Q: What does PBEsol give for a dilute Fe impurity in Ti5Al2C3 MAX phase?
A: The solution energy of Fe on the Al site is 1.39 eV, the E_sol(Fe_Al) at the solubility limit is 1.99 eV and the change in supercell volume on replacing one aluminum atom with iron is -3.4 Å3.

Task: estimate the r2SCAN result for a (221)-oriented surface of cubic TmIr [No. 221].
Answer: surface energy 1.88 J/m^2

Q: What does r²SCAN+rVV10 give for a (101)-oriented surface of orthorhombic KCaBr3 (potassium calcium bromide) [No. 62]?
A: The surface energy is 0.34 J/m^2.

Q: What does HSE06 give for PrLuO3 [Pnma] (remark: 4f levels left out)?
A: The theoretical minimum direct energy gap is 6.17 eV and the theoretical Eg (with SOC) is 6.01 eV.

Task: estimate the the study of a defect (r²SCAN, against HSE06's band edges) result for Ga_i in rhombohedral Sr3MoO6 [No. 148].
Answer: defect formation enthalpy at mid-gap EF under the growth conditions most favourable to the defect -0.64 eV and midgap interstitial formation energy E_form relative to the elemental phase -1.41 eV

Q: What does r²SCAN, against HSE06's band edges give for Cu on Si's site in 6H-SiC [P63mc]?
A: The defect donor level below the conduction band edge is 2.39 eV, the acceptor ionization energy ΔEA from the valence band edge is 1.51 eV and the deepest defect transition level, from the nearer of the VBM and CBM is 1.41 eV.

Q: What does r²SCAN+rVV10 give for a neutral Cd vacancy in Cd3BeS4 [I-42m]?
A: The net magnetic moment of the vacancy supercell relative to the pristine supercell is 0.00 μ_B.

Q: What does r2SCAN give for interstitial H in Pd2Si [P-62m] (remark: in a cell of 18 atoms)?
A: The H binding energy (one added atom) is -0.72 eV and the volume change on inserting one H atom is 4.3 Å3.

Experiment gives C6H6ON2S2 (P21) a volume of 11.79 Å³/atom (203 K, diffraction).
Task: estimate the r²SCAN+rVV10 result for monoclinic C6H6ON2S2 [No. 4].
Answer: volume 11.1 Å³ per atom

Experimentally, BaCuSiTe3 (monoclinic) has a band gap of 1.65 eV.
Q: What does DD-r²SCANH with spin-orbit coupling give for BaCuSiTe3 [Pc]?
A: The theoretical bandgap energy is 2.29 eV.

Q: What does r²SCAN+rVV10 give for orthorhombic K2Zn3SiAs4 [No. 21]?
A: The volume is 22.8 Å³ per atom.

Q: What does r²SCAN+U give for a (001)-oriented surface of triclinic Ba8Ca8Mo7SeF56 [No. 1] (remark: may be polar)?
A: The surface energy is 0.42 J/m^2.